Computed values

Formula; Space group; System; Theory; Mean atomic volume [Å³/atom]; observed
intermetallic TiAg2In4; #123; -; HSE06; 21; -
CsSnSb; P3m1; -; HSE06; 42; -
Zr3TiBi2P2; P3m1; -; LDA; 20; -
intermetallic LaPdGa; #187; -; r2SCAN; 23; -
intermetallic MoIr2Cu; #139; -; PBEsol; 14; -
Ga2AlPAs2; #156; (0001)-plane biaxial strain: -0.75%; r2SCAN; 22; -
hexagonal gallium nitride; -; -1.2% strain applied along the [11-20] axis; PBEsol; 11; unstrained GaN (P63mc): volume 11.52 Å³/atom (diffraction)
CuScGeS4; I-4; -; PBEsol; 22; -